Simulation summary

With r2SCAN, we obtain for Sr₂CuO₂F₂ in #139 a volume of 14.1 Å³/atom.
Calculations on Zr₂TaRh in #65 with HSEsol yield a volume of 18.4 Å³/atom.
With r2SCAN, we obtain for CuAl2-type Ta₂Ni a volume of 15.5 Å³/atom. In the lab, Ta2Ni (I4/mcm) shows a volume of 15.69 Å³/atom (diffraction).
With PBEsol, we obtain for Ni2CuIn in P4/mmm a volume of 12.8 Å³/atom.
Calculations on YbOCl in R-3m with LDA yield a volume of 17.2 Å³/atom.
Calculations on hafnon (hafnium(IV) silicate) with r2SCAN+D3(BJ) yield a volume of 10.7 Å³/atom. In the lab, HfSiO4 (I41/amd) shows a volume of 10.73 Å³/atom (diffraction).
With PBEsol, we obtain for Hf₂Ge in #140 (ε_biax = -3% in the (001) plane) a volume of 18.1 Å³/atom.
Calculations on Ga₄Al₂PSb₅ in #156 with vdW-DF-cx yield a volume of 28.1 Å³/atom.
With PBEsol, we obtain for Al₂B₄N₅P in #146 a volume of 8.8 Å³/atom.
With PBEsol, we obtain for hexagonal close-packed elemental barium (hexagonal close-packed starting structure) a volume of 57.7 Å³/atom. Measurements on Ba (Im-3m) find a volume of 63.44 Å³/atom (300 K, diffraction).
Calculations on Hf₂GeN in #194 (ε_biax = +2.4% in the (0001) plane) with r2SCAN yield a volume of 15.5 Å³/atom.
With SevenNet-0 (machine-learned potential), we obtain for ScBiSbInO₆ in #146 (pressure: 2 GPa) a volume of 14.3 Å³/atom.
Calculations on Sn₂PtS₃Se₃ in #8 (ε_biax = +1% in the (001) plane) with rVV10 yield a volume of 23.8 Å³/atom.
Calculations on NiPbF₆ in #148 with r2SCAN0 yield a volume of 13.4 Å³/atom. When NiPbF6 (R-3) is measured, the volume is 13.71 Å³/atom (diffraction).
Calculations on Y3Ir2Pd in P4/mmm with LDA yield a volume of 19.4 Å³/atom.
With LDA, we obtain for Ti4S5Te3 in P3m1 a volume of 20.7 Å³/atom.